Computed values

At the r2SCAN level, monoclinic In₄Ga₄As₇P [Pm] shows a hole effective mass (harmonic mean over directions) of 0.080 mₑ and an energy of mixing ΔE_mix (reference states: InGaAs₂ and InGaP₂, both in space group Amm2) of 4.090 meV per atom.

According to PBE, a sulfur substitutional on carbon (S(C)) (site 2 of 2) in rhombohedral Hf₅Al₂C₃ [R-3m] (1 in 9) has a density of electronic states g(E) within roughly 0.4 eV on either side of the Fermi level of 0.319 states/eV per atom.

According to rev-vdW-DF2, a sheet of monoclinic Zr₂WTiSe₈ [C2/m] (1 layer) has a formation enthalpy of -0.92 eV per atom.

At the PBEsol level, the (110) face of zinc-blende BP (6.4 Å film) shows an electron affinity χ of 5.23 eV.

According to PET-MAD-S 1.6 (machine-learned potential), the (100) face of monoclinic Al₂Cu [C2/m] (13.4 Å film) has a surface energy σ of 1.06 J m-2.

According to HSE06, trigonal ordered Sc₀.₅Al₀.₅N [P3m1] has a computed minimum direct band gap of 4.650 eV.

According to PBE, substitutional nitrogen (N(C)) in a sheet of C (under +1.5% of biaxial strain in its plane, 3.12% N) (remark: doubtful: the moment doesn't fit the electron count, so bands are partly filled on this k-mesh) has a net spin magnetization integrated over the cell of 0.556 Bohr magnetons and a largest on-site spin moment of 0.051 Bohr magnetons.

At the B3LYP level, tetragonal Pb₃GeSe₄ [I4/mmm] (remark: doubtful: it includes the strain energy of another functional's geometry) shows an energy of mixing ΔE_mix (reference states: PbSe and GeSe, both in space group I4/mmm) of 5.374 meV per atom.

At the PBEsol level, Ge substituting for In in HgIn2S4 [I41/amd] (1 in 8) shows a lattice parameter a of 7.666 angstrom, a c lattice constant of 10.84 angstrom, a mean distance between the dopant and its 6 nearest neighbours of 2.527 angstrom and a relative change in volume per atom of -0.892 %.

According to HSE06@PBE, a sheet of monoclinic ordered MoSe₀.₅S₁.₅ [Cm] (2 layers) (remark: doubtful) has an electron affinity χ of 3.75 eV.

At the PBE level, a silver substitutional on lead (Ag(Pb)) in cubic Li₃Pb [Fm-3m] (1 in 8) (remark: doubtful: it includes the strain energy of another functional's geometry) shows a substitution energy E_sub of 0.51 eV.

According to HSEsol, Cd4Hg2S3Se3 [P3m1] has a computed maximum bandgap in the neighbourhood of the Fermi energy of 0.793 eV and a computed HOMO-LUMO energy gap ΔEHL of 0.793 eV.

According to r2SCAN, monoclinic ordered CdS₀.₂₅Se₀.₇₅ [Cm] has a computed maximum bandgap in the neighbourhood of the Fermi energy of 1.228 eV and a computed HOMO-LUMO energy gap ΔEHL of 1.228 eV.

According to PET-OMAD-S (machine-learned potential), the (11-20) face of rhombohedral CdSnP₂ [R3m] (6.3 Å film) has a surface energy σ of 0.62 J m-2.

At the PBEsol level, monoclinic IrCoSi₂ [P2₁] (remark: doubtful) shows a modulus of rigidity (Hill average) of 93.74 GPa, a VRH Young's modulus of 251.0 GPa, a Poisson's ratio (Voigt–Reuss–Hill average) of 0.339, a longitudinal wave velocity of the polycrystalline aggregate of 6.013 km s⁻¹, a vt (polycrystal) of 2.969 km s⁻¹ and a Debye temperature derived from elastic moduli of 433.5 K.

According to PBEsol, rhombohedral LiWO₃ [R-3c] has a volume of 10.4 Å³ per atom.

At the PBEsol level, the (11-20) face of rhombohedral ordered SnSe₀.₅Te₀.₅ [R-3m] (6.5 Å film) shows a surface energy σ of 0.51 J m-2.

At the SevenNet-l3i5 (machine-learned potential) level, a neutral missing nitrogen atom (V(N)) (site 2 of 8) in monoclinic Sn₂GeSi₃N₈ [Pm] (28-atom cell, from the pure elements) shows a formation enthalpy of 2.80 eV.

At the LAK level, AlAs shows a highest zone-center phonon frequency of the computed cell of 392.9 cm-1.

According to PBE, a sulfur substitutional on arsenic (S(As)) (3-fold site) in a sheet of As₂Te₃ (12.5% S) (remark: doubtful) has a work function Φ of 4.52 eV.

According to LDA, an antimony substitutional on selenium (Sb(Se)) (site 2 of 8) in trigonal ordered HfS₀.₄Se₁.₆ [P3m1] (12.5% Sb) has a computed HOMO-LUMO energy gap ΔEHL of 0.000 eV.

According to r2SCAN, the (11-20) face of rhombohedral MgS₂ [R-3m] (4.0 Å film) has a surface energy σ of 0.53 J m-2.

At the r2SCAN level, a barium substitutional on lanthanum (Ba(La)) in tetragonal KLaTi₂O₆ [P4/mmm] (1 in 4) shows a lattice parameter a of 3.921 angstrom, a c lattice constant of 7.862 angstrom, a mean distance between the dopant and its 12 nearest neighbours of 2.778 angstrom and a relative change in volume per atom of 1.081 %.

At the PBEsol level, the (100) surface of ErTaO4 [I-4m2] (8.0 Å film) shows a largest on-site spin moment of 2.868 Bohr magnetons.

According to PBE, monoclinic FeNiSi₂ [P2₁] has a shortest interatomic distance d_min of 2.295 angstrom.

At the PBEsol level, a sheet of Ba3SrF4I4 (remark: doubtful) shows a mean bond length at the Ba site for 4-fold coordination of 2.638 angstrom.

According to MACE-MPA-0 (machine-learned potential), a neutral missing nitrogen atom (V(N)) (next to 4 Sc and 2 Y) in monoclinic Sc₄YN₅ [C2/m] (50-atom cell, from the pure elements) has a formation enthalpy of 2.79 eV.

According to PBE, the (11-20) face of hexagonal LiRh [P-6m2] (5.3 Å film) has a work function Φ of 3.70 eV.

According to AM05, A15 Ta3Au [Pm-3n] has a volume of 17.3 Å³ per atom. As measured, Ta3Au (Pm-3n) has a volume of 17.78 Å³/atom (diffraction).

According to CHGNet 0.3.0+D3(BJ) (machine-learned potential), the (010) face of orthorhombic HfO₂ [Pca2₁] (10.0 Å film) has a surface energy σ of 1.88 J m-2.

At the PBEsol level, BaSrTi2O6 [P4/mmm] shows a volume of 12.2 Å³ per atom.

According to LAK, a germanium substitutional on gallium (Ge(Ga)) (site 2 of 2) in rhombohedral In₂Ga₂P₃As [R3m] (1 in 8) has a computed maximum bandgap in the neighbourhood of the Fermi energy of 0.221 eV and a computed HOMO-LUMO energy gap ΔEHL of 0.000 eV.